First-principles data

| Compound | Symmetry | Case | Theory | Remark | Result | expt. |
|---|---|---|---|---|---|---|
| cubic AgAu4Sn | F-43m, no. 216 | - | r2SCAN meta-GGA | - | DOS near E_F (about ±0.2 eV) 0.520 states/eV per atom | - |
| BaCd2S3 | Immm | on the lattice of BaSr2S3 | HSEsol | - | lowest optical phonon frequency at Γ (imaginary shown as negative) -164.6 cm^-1 | - |
| cubic TaNiCo4 | F-43m, no. 216 | - | MACE-MPA-0 (machine-learned potential) | - | B_0 253 GPa | - |
| monoclinic Sr2CaB2O6 | C2/m, no. 12 | - | r²SCAN+D4 | - | one-third of the trace of the high-frequency dielectric tensor 3.045; mean long-wavelength refractive index 1.745 | - |
| tetragonal BaCuGe3 | I4mm, no. 107 | - | HSE06 hybrid DFT | - | lowest optical phonon frequency at Γ (imaginary shown as negative) 97.65 cm^-1 | - |
| rhombohedral Cd3GeI8 | R-3m, no. 166 | - | DFT-LDA | - | c33 23.15 GPa; c44 5.98 GPa; highest Γ-point phonon frequency of the simulation cell 161.2 cm^-1; Hill-averaged Poisson ratio 0.286 | - |
| YPb2SbO6 | C2/m | - | HSE06 hybrid DFT | - | calculated minimum direct band gap 3.497 eV | - |
| rhombohedral Ge5HfN8 | R-3m, no. 166 | - | PET-MAD-S 1.6 (machine-learned potential) | - | ΔH_f -0.29 eV atom⁻¹ | - |
| RhPtO2 | R-3m | - | r2SCAN meta-GGA | doubtful: two programs disagree under PBEsol | c 18.27 angstrom | - |
| monoclinic Ti4CO | P2/m, no. 10 | - | r2SCAN meta-GGA | - | lowest optical phonon frequency at Γ (imaginary shown as negative) 172.0 cm^-1 | - |
| rhombohedral CdHgSeTe | R3m, no. 160 | (0001) plane strained biaxially by +3%, remaining dimensions unchanged | r2SCAN meta-GGA | - | E_strain 17.37 meV atom⁻¹; half-trace of the in-plane stress tensor (compression negative) 2.687 GPa | - |
| MgLu2HfO6 | R-3 | - | DFT (PBEsol) | - | mean atomic volume 12.4 Å³ per atom | - |
| cubic ZrAuPdAl | F-43m, no. 216 | - | r2SCAN meta-GGA | - | ρ_calc 10.12 g/cm^3; ⟨d_NN⟩ 2.822 angstrom; cell length a 6.516 angstrom; average nearest-neighbor distance at the 12-coordinate Au site 2.967 angstrom | - |
| Cs2NbF4 | I4/mmm | - | r²SCAN-L | - | DOS near E_F (about ±0.2 eV) 0.875 states/eV per atom | - |
| rhombohedral Ba2AuP | R-3m, no. 166 | - | r2SCAN meta-GGA | - | energy relative to the Fm-3m phase 9.16 meV atom⁻¹ | - |
| huanzalaite (magnesium tungstate) | - | -1% (001) biaxial strain | HSE06 hybrid DFT | - | calculated band gap 4.97 eV | unstrained MgWO4 (wolframite, monoclinic, P2/c): band gap = 4.06 eV |
| trigonal VTa4NbC6 | P-3m1, no. 164 | - | HSE06 hybrid DFT | - | ΔH_f -0.69 eV atom⁻¹ | - |
| SrSnSe2 | R-3m | - | DFT-LDA | without LO-TO splitting | highest-frequency Γ mode without LO–TO splitting 153 cm^-1 | - |
| monoclinic Ga2BNP2 | Cm, no. 8 | - | r2SCAN meta-GGA | - | lowest optical phonon frequency at Γ (imaginary shown as negative) 132.4 cm^-1 | - |
| triclinic HfTaRh2 | P-1, no. 2 | - | DFT (PBEsol) | - | average distance between Hf and its 12 nearest neighbours 2.949 angstrom | - |
| orthorhombic HfZrP2S2 | Imm2, no. 44 | - | r2SCAN meta-GGA | - | mean atomic volume 17.9 Å³ per atom | - |
| orthorhombic La4PtIn3 | Pmm2, no. 25 | using the La4NiIn3 cell parameters | r2SCAN meta-GGA | - | DOS near E_F (about ±0.2 eV) 0.807 states/eV per atom | - |
| hexagonal Mg2CoAl3 | P6_3/mmc, no. 194 | - | PET-OMat-S (machine-learned potential) | - | mean atomic volume 16.3 Å³ per atom | - |
| orthorhombic PbSi3CGe3 | Pmm2, no. 25 | - | GFN1-xTB (tight binding) | - | G_Hill 37.95 GPa; VRH Young's modulus 98.64 GPa; Hill-averaged Poisson ratio 0.299; longitudinal sound speed in the polycrystalline material 5.119 km s⁻¹; isotropic aggregate V_S 2.739 km s⁻¹; θ_D from elastic constants 328.1 K | - |